DFT-r2SCAN run on cubic Al1 In1 O2 Sr6 [Fm-3m] finished: electronic density of states near the Fermi level (within about 0.4 eV) = 0.648 states/eV per atom, shear modulus (VRH average) = 21.40 GPa, Young's modulus (Voigt–Reuss–Hill average) = 55.07 GPa, mixing enthalpy with respect to Pm-3m Sr3InO and Pm-3m Sr3AlO = 0.265 meV/atom, Poisson's ratio (Hill) = 0.287, isotropic aggregate V_P = 4.151 km s⁻¹
DFT-r2SCAN run on tetragonal In2 Ir2 Sr1 [I4/mmm], (100) face, 6.7 Å thick film finished: work function = 4.09 eV
DFT-r2SCAN run on monoclinic Ba4 P1 Pt1 [C2/c], (001) face, 9.5 Å thick film finished: electronic density of states near the Fermi level (within about 0.2 eV) = 0.834 states/eV per atom
r2SCAN+D3(BJ) run on orthorhombic Gd1 I1 S1 [Pmmn], ultrathin sheet, layer number N = 1 finished: E_vac − E_VBM = 6.89 eV
DFT-PBEsol run on monoclinic C3 Mo2 Ta2 [C2/m], (010) face, 4.6 Å thick film (remark: doubtful) finished: electronic density of states near the Fermi level (within about 0.2 eV) = 0.630 states/eV per atom
DFT-r2SCAN run on Mo2Ni [I4/mcm], (101) surface, 5.5 Å film finished: electronic density of states near the Fermi level (within about 0.2 eV) = 1.004 states/eV per atom
vdW-DF-cx run on Cd3Se2Te [Cc] finished: theoretical energy band gap = 0.46 eV
DFT-r2SCAN run on tetragonal Ni4 Rh1 [I4/m], (101) face, 9.0 Å thick film finished: work function = 4.59 eV
r2SCAN+rVV10 run on trigonal Mn1 O6 Sr1 Te1 [P312], neutral interstitial manganese, 27-atom simulation cell finished: theoretical width of the largest electronic gap close to E_F = 0.410 eV, theoretical ε(lowest unoccupied) − ε(highest occupied) = 0.000 eV
MS1 run on YNpSb2 [P4/mmm] finished: E_f = -0.56 eV/atom
DFT-HSE06 run on HfSi2O6 [C2/c] finished: theoretical width of the largest electronic gap close to E_F = 7.450 eV, theoretical ε(lowest unoccupied) − ε(highest occupied) = 7.450 eV
TM run on monoclinic Mn1 Pd6 V2 [C2/m] (remark: doubtful) finished: electronic density of states near the Fermi level (within about 0.2 eV) = 0.937 states/eV per atom, spin polarization around the Fermi energy = -22.72 %, maximum local spin moment = 3.787 μB
rSCAN run on Ga2Al3P4As [Imm2], (010) surface, 5.8 Å film finished: theoretical E_g (direct) = 0.797 eV
DFT-HSE06 run on ilmenite-type zinc tin trioxide [R-3], substitutional phosphorus impurity at the zinc site, 12.5% P substitution finished: theoretical width of the largest electronic gap close to E_F = 1.635 eV, theoretical ε(lowest unoccupied) − ε(highest occupied) = 0.000 eV [measured: undoped ZnSnO3 (R-3): band gap 3.7 eV (powder, optical absorption)]
AM05 run on trigonal Ba1 Ca1 Cu2 Si2 [P-3m1] finished: electronic density of states near the Fermi level (within about 0.2 eV) = 0.737 states/eV per atom, shear modulus (VRH average) = 29.13 GPa, Young's modulus (Voigt–Reuss–Hill average) = 75.37 GPa, C11 = 117.1 GPa, C12 = 51.25 GPa, C13 = 46.32 GPa
DFT-PBEsol run on wolframite-type ScTaO4 [P2/c], Pt substituting for Sc, 1 in 4 finished: substitution energy = 9.57 eV